{"formula": "CGe5Si4", "sg": "Imm2", "case": "at a pressure of 5 GPa", "xc": "r2SCAN", "largest Ge–ligand distance in the first coordination shell [angstrom]": 2.365, "relative volume variation [%]": -4.705}
{"formula": "epsilon-Bi2O3", "sg": "Pccn", "case": "-1.2% biaxial strain in the (001) plane", "xc": "CHGNet 0.3.0 (machine-learned potential)", "remark": "doubtful: it relaxed to a cell whose proportions differ from the given one's by over 8%", "E_strained − E_unstrained [meV/atom]": 1.104, "mean in-plane stress σ∥ (positive = tensile) [GPa]": -0.772}
{"formula": "Al2Ti", "sg": "Cmmm", "case": "under biaxial strain of +0.75% in the (100) plane", "xc": "vdW-DF2", "electronic DOS in a window of about ±0.2 eV centered on the Fermi energy [states/eV per atom]": 0.468, "E_strained − E_unstrained [meV/atom]": 1.159, "mean in-plane stress σ∥ (positive = tensile) [GPa]": 1.443}
{"formula": "RhTi2V3", "sg": "R-3m", "xc": "HSE06", "ΔHf [eV/atom]": -0.36}
{"formula": "GeP", "sg": "P-3m1", "case": "on the lattice of SiP", "xc": "rev-vdW-DF2", "⟨dNN⟩ [angstrom]": 2.328, "Ge-site bond length averaged over the 4 nearest neighbours [angstrom]": 2.365}
{"formula": "LiAl2NbO6", "sg": "R3", "xc": "PBEsol", "ΔHf [eV/atom]": -2.83}
{"formula": "NbSSe", "sg": "P-3m1", "case": "P-3m1 ordering, 12% unlike pairs", "xc": "rev-vdW-DF2", "ΔHf [eV/atom]": -1.02}
{"formula": "Fe5Pt4Ni", "sg": "P4/mmm", "case": "+0.75% uniaxial strain along [001]", "xc": "PBEsol", "electronic DOS in a window of about ±0.2 eV centered on the Fermi energy [states/eV per atom]": 0.676, "spin polarization near the Fermi level [%]": -39.91, "highest spin magnetic moment among all atomic sites [μB]": 2.880, "uniaxial normal stress (compression negative) [GPa]": 1.727}
{"formula": "CaCu2Ga", "sg": "R-3m", "xc": "r2SCAN", "elastic stiffness c13 [GPa]": 17.74, "elastic stiffness c33 [GPa]": 90.03, "elastic stiffness c44 [GPa]": 15.49, "isotropic Poisson ratio (VRH)": 0.277, "vL (polycrystal) [km/s]": 4.553, "aggregate shear-wave velocity VS [km/s]": 2.528}
{"formula": "AsBHf2", "sg": "Cmcm", "xc": "PBEsol", "remark": "without LO-TO splitting", "highest Γ-point phonon frequency [1/cm]": 497}
{"formula": "C18H8B2N4O4", "sg": "P-1", "case": "at a pressure of 1 GPa", "xc": "HSE06+D3(BJ)", "electron effective mass m* [mₑ]": 2.35}
{"formula": "Fe3Sn2", "sg": "R-3m", "case": "at a pressure of 1.5 GPa", "xc": "PBEsol", "electronic DOS in a window of about ±0.2 eV centered on the Fermi energy [states/eV per atom]": 0.591, "spin polarization near the Fermi level [%]": 7.64, "highest spin magnetic moment among all atomic sites [μB]": 2.046, "measured": "Fe3Sn2 (R-3m) at ambient pressure: ordered moment = 2.1 μB (single crystal, for Fe, 5 K, saturation magnetization per Fe)"}
{"formula": "Li3NaO4", "sg": "P1", "case": "chemically ordered, P1", "xc": "SevenNet-0+D3(BJ) (machine-learned potential)", "modulus of rigidity (Hill average) [GPa]": 24.46, "modulus of elasticity (Hill average) [GPa]": 64.61, "highest Gamma-point phonon wavenumber of the calculated cell [1/cm]": 907.5, "isotropic Poisson ratio (VRH)": 0.321, "vL (polycrystal) [km/s]": 6.415, "aggregate shear-wave velocity VS [km/s]": 3.295}
{"formula": "CS2", "sg": "P42/mnm", "case": "at a pressure of 1.5 GPa", "xc": "TASK", "remark": "doubtful", "electron effective mass m* [mₑ]": 1.30}
{"formula": "Cl6KNaPu", "sg": "Cm", "xc": "BEEF-vdW", "net magnetic moment μ [μ_B/atom]": 0.44}
{"formula": "BaO8P2Se", "sg": "C2/m", "xc": "r2SCANh", "calculated Eg^dir [eV]": 4.405}
{"formula": "InPt2Y2", "sg": "P4/mbm", "xc": "rMS-RPBEl", "remark": "doubtful", "electronic DOS in a window of about ±0.2 eV centered on the Fermi energy [states/eV per atom]": 0.553}
{"formula": "AsHfMn2P", "sg": "P4/mmm", "xc": "PBEsol", "ΔHf [eV/atom]": -0.63}
{"formula": "SnV", "sg": "P6/mmm", "case": "(10-10) in-plane biaxial strain of +2%, no out-of-plane cell relaxation", "xc": "vdW-DF", "electronic DOS in a window of about ±0.2 eV centered on the Fermi energy [states/eV per atom]": 0.876}
{"formula": "GaAl4P4As", "sg": "I-4", "xc": "r2SCAN", "remark": "doubtful", "electron effective mass m* [mₑ]": 0.33}
{"formula": "CrB-type BMn", "xc": "HSE06", "net magnetic moment μ [μ_B/atom]": 1.25, "measured": "saturation moment per atom = 0.77 μB (10 K, vibrating-sample magnetometry)"}
{"formula": "ZrNb2MoB4", "sg": "R-3m", "xc": "PBEsol+DMFT", "largest screened d-shell local moment in the paramagnetic phase [μB]": 0.044, "largest instantaneous d-shell magnetic moment [μB]": 1.703, "effective mass enhancement": 1.045}
{"formula": "Pb2CdSnTe4", "sg": "R3m", "case": "at 1 GPa", "xc": "r2SCAN", "volume [Å³ per atom]": 31.8}
{"formula": "Se2Te6TiZr3", "sg": "P2/m", "xc": "TM", "calculated electronic band gap [eV]": 0.00}
{"formula": "HgSSeZn", "sg": "P3m1", "case": "under biaxial strain of -3% in the (10-10) plane", "xc": "vdW-DF-C09", "volume [Å³ per atom]": 23.3}
{"formula": "NaCu3Se2", "sg": "R-3m", "xc": "PET-OMat-S (machine-learned potential)", "ΔHf [eV/atom]": -0.28}
{"formula": "InGaMgSe4", "sg": "R3m", "xc": "SevenNet-l3i5 (machine-learned potential)", "volume [Å³ per atom]": 27.7}
{"formula": "Fe7Ni2", "sg": "P-31m", "xc": "LDA", "calculated electronic band gap [eV]": 0.00}
{"formula": "IrAg2CuAl4", "sg": "P3m1", "xc": "vdW-DF-cx", "remark": "doubtful: it includes the strain energy of another functional's geometry", "ΔHf [eV/atom]": -0.28}
{"formula": "NbMnPd6", "sg": "P4/mmm", "xc": "PBEsol+SOC", "net magnetic moment μ [μ_B/atom]": 0.57}
{"formula": "CoRu7W2", "sg": "P3m1", "xc": "PBEsol+DMFT", "calculated electronic band gap [eV]": 0.00}
{"formula": "L12 Ni3Pt", "sg": "Pm-3m", "case": "+1.5% uniaxial deformation along [110]", "xc": "MEAM (force field)", "E_strained − E_unstrained [meV/atom]": 1.901, "uniaxial normal stress (compression negative) [GPa]": 3.309}